Calculated properties

| formula | space group | system | method | atomic volume [Å3/atom] | experiment |
|---|---|---|---|---|---|
| YAlH6 | R-3m | - | GAM | 9.0 | - |
| 2H-WS2 | P63/mmc | biaxially strained by +2% in the (0001) plane | rev-vdW-DF2 | 18.6 | unstrained WS2 (P63/mmc): volume = 17.68 Å³/atom (diffraction) |
| ZrTa2CN2 | I4mm | - | DFT (PBEsol) | 11.1 | - |
| BaIn2 | Imma | biaxially strained by +1.5% in the (001) plane | WC | 32.0 | - |
| CdY3N | Pmmm | - | PET-OMat-S (machine-learned potential) | 22.9 | - |
| VO2(R) | - | - | SOGGA | 9.6 | volume = 9.77 Å³/atom (diffraction) |
| Sn2GeSi | Pmm2 | - | r2SCAN meta-GGA | 27.9 | - |
| RbKLiRhH6 | P3m1 | - | rev-vdW-DF2 | 14.3 | - |
| BeZn2O3 | Imm2 | - | SCAN+rVV10 | 9.8 | - |
| KHg2AlS4 | I222 | - | SevenNet-l3i5 (machine-learned potential) | 27.9 | - |
| LuScV2O8 | I-4m2 | - | DFT (PBEsol) | 12.1 | - |
| InBiSb2Se2Te4 | Pm | - | r2SCAN+D3(BJ) | 30.8 | - |
| La6SnPbO4 | Cmmm | - | HSE06 hybrid DFT | 23.6 | - |
| LaInC | P4/nmm | - | DFT (PBEsol) | 23.3 | - |
| ScSb | P63/mmc | 0.5 GPa | HSEsol | 25.0 | ScSb (Fm-3m) at ambient pressure: volume = 25.14 Å³/atom (diffraction) |
| Cd2Zn3S3Se2 | R3m | - | Stillinger-Weber (force field) | 22.8 | - |